First-principles data

Within revTPSS, Al₄SbAs₃ in P4̄3m is found to have a formation energy of -0.33 eV/atom.
β-cristobalite silica in I4̄2d was studied in DFT-HSE06, where its volume equals 15.5 Å³/atom. In experiments on SiO2 (P3221), the volume is 12.54 Å³/atom (diffraction).
Within DFT-PBEsol, Sn₃Ge₃Se₂S₂Te₂ in Cm is found to have a shear modulus (Hill average) of 23.75 GPa, a Young's modulus (Hill average) of 59.71 GPa, a highest zone-centre vibration of the computed cell of 208.7 cm⁻¹, an energy of mixing from Sn3Ge3Se4Te2 and Sn3Ge3S4Te2 in the Cm structure of -3.537 meV/atom, a Poisson's ratio (Hill average) of 0.257 and a longitudinal speed of sound in a polycrystal of 3.516 km/s.
Hg2Zn3Se4Te in R3m (-1% biaxial strain in the (0001) plane) was studied in Hartree-Fock, where its volume equals 28.6 Å³/atom.
Within DFT-PBEsol, Ce3CoSn in Pm-3m is found to have a bulk modulus of 65 GPa.
Within DFT-r2SCAN, La₃Y₃Zn₃AlSn₂ in Imm2 is found to have a volume of 26.3 Å³/atom.
ZnCdAt₄ in P2/m was studied in HSE06+D3, where its calculated band gap equals 2.12 eV.
NaAgHgSiSeTe3 in P1 was studied in DFT-HSE06 (remark: doubtful: the cell and its end members may not have kept one structure), where its energy of mixing from Ag2HgSiSeTe3 and Na2HgSiSeTe3 in the Cm structure equals 10.26 meV/atom.
HgMg₃S₂Se₂ in Pmm2 was studied in DFT-r2SCAN, where its calculated smallest direct gap equals 1.845 eV.
Within r2SCAN+D3(BJ), Li6YLuP4 in C2/m (remark: doubtful) is found to have a mean electron effective mass of 0.32 m_e.
Within DFT-HSE06, BaCdIn3 in I-4m2 (-2% uniaxial strain along [100]) is found to have a density of states within about 0.2 eV of the Fermi level of 0.250 states/eV per atom, an energy relative to the unstrained cell of 2.415 meV/atom and a uniaxial stress, positive in tension of -1.296 GPa.
Within DFT-HSE06, Au₃Zn in P4/mmm is found to have a formation energy of -0.14 eV/atom.
HgBi₂ in P3̄m1 was studied in AM05, where its volume equals 30.6 Å³/atom.
indium bismuthide in P4/nmm (+2.4% biaxial (001) strain at constant perpendicular cell length) was studied in DFT-r2SCAN (remark: doubtful: it relaxed to a cell whose proportions differ from the given one's by over 8%), where its density of states within about 0.2 eV of the Fermi level equals 0.303 states/eV per atom, its mean Fermi velocity equals 5.834 10⁵ m/s, its energy relative to the unstrained cell equals 9.222 meV/atom and its mean in-plane stress, positive in tension equals 1.794 GPa.
CaIn4Bi2 in C2/m was studied in HSE12, where its volume equals 28.3 Å³/atom.
Within EAM (force field), TiPtAl in P6₃/mmc (+1.2% strain applied along the [112̄0] axis) (remark: without LO-TO splitting) is found to have a highest zone-center phonon frequency of 311 cm-1.